First-principles data

| Formula | Space group | Case | Functional | Remark | Calculated band gap [eV] | expt. |
|---|---|---|---|---|---|---|
| Sc4YAlN6 | C2 | - | DFT (r2SCAN) | - | 0.66 | - |
| Au4PbBi | F-43m | -1.6% biaxial strain in the (001) plane | DFT (PBE) | - | 0.00 | - |
| Be2Hg3Zn3S8 | P3m1 | - | DFT (PBE) | - | 0.34 | - |
| PbGePBr | Pmn21 | -2% biaxial strain in the (010) plane | DFT (LDA) | - | 0.17 | - |
| Fe7Pt8Ni | Cmmm | at 8 GPa | LDA (VWN) | - | 0.00 | - |
| SnSSe | C2/m | +2% uniaxial strain along [010] | DFT (LDA) | - | 0.35 | SnSSe (alloy, P-3m1): band gap 1.59 eV (nanostructure, diffuse reflectance) |
| CO2 | C2 | - | HSE06@PBE | - | 10.02 | - |
| Pb4HgSnTe6 | P-3m1 | - | DFT (LDA) | doubtful: the gap is so narrow that the bands may be crossed or inverted | 0.13 | - |
| KNaLi2Se2 | P4mm | +1% biaxial strain in the (001) plane | SCAN | - | 2.75 | - |
| Cs2CuSbF6 | P4/mmm | - | LDA+U | - | 0.97 | - |
| high quartz (silicon dioxide) | - | at 6 GPa | DFT (PBE) | - | 5.66 | SiO2 (hexagonal, P3121) at ambient pressure: band gap 8.9 eV (direct) |
| CaZnPF | P-6m2 | at 6 GPa | DFT (PBEsol) | - | 0.91 | - |
| willemite-II Si3N4 | I-43d | -1% uniaxial strain along [001] | PBE0@PBE | - | 6.16 | unstrained Si3N4 (amorphous): band gap 5.0 eV (stoichiometric) |
| Cd2GeSiO6 | R3 | - | DFT (r2SCAN) | - | 2.73 | - |
| MgO | Fm-3m | - | hybrid DFT (HSE06) | - | 6.48 | band gap 7.77 eV (rocksalt, 300 K) |
| InTaAs2Cl2 | Pm | +0.8% biaxial strain in the (001) plane | hybrid DFT (HSE06) | - | 0.00 | - |